Calculated properties

compound  symmetry  system  measured  theory  bulk modulus [GPa]
fcc nickel  -  -  bulk modulus 180 GPa (fcc, approximate value)  r²SCAN  216
hexagonal hafnium carbide  P63/mmc, hexagonal  started as NiAs type  HfC (Fm-3m): bulk modulus 241 GPa (298 K)  GGA-PBE  214
trigonal In3NPAs  P3m1, trigonal  -  -  PET-MAD-S 1.6 (machine-learned potential)  75
Ti  Fm-3m  -  Ti (P63/mmc): bulk modulus 109.4 GPa (isothermal, piston-cylinder compression)  GGA-PBE  108
rhombohedral TiSiC2  R3m, rhombohedral  -  -  GGA-PBEsol  190
monoclinic ordered Si0.5Ge0.5  Cm, monoclinic  -  -  GFN1-xTB (tight binding)  78
trigonal SnGe11  P3m1, trigonal  -  -  PET-OMAD-S (machine-learned potential)  58
trigonal magnesium silicon nitride  P3m1, trigonal  -  MgSiN2 (Pna21): bulk modulus 184 GPa (powder)  GGA-PBE  148
monoclinic PdNi3Ge4  Pm, monoclinic  -  -  SevenNet-0 (machine-learned potential)  133
rhombohedral ordered Cd0.5Zn0.5GeO3  R3, rhombohedral  -  -  MACE-MPA-0 (machine-learned potential)  97
monoclinic MgZn6O7  C2/m, monoclinic  -  -  rigid-ion Morse (force field)  187
Al5P3As2  R3m  -  -  GGA-PBE  76
monoclinic Co5Pt3Ni2  P2/m, monoclinic  -  -  MACE-MPA-0 (machine-learned potential)  228
Al4As3P  P-43m  -  -  r²SCAN  80
LiIn3  Pm-3m  on the lattice of YIn3  -  GGA-PBEsol  30
cubic germanium carbide  F-43m, cubic  on the lattice of SiC  -  PET-MAD-S 1.6+D3(BJ) (machine-learned potential)  353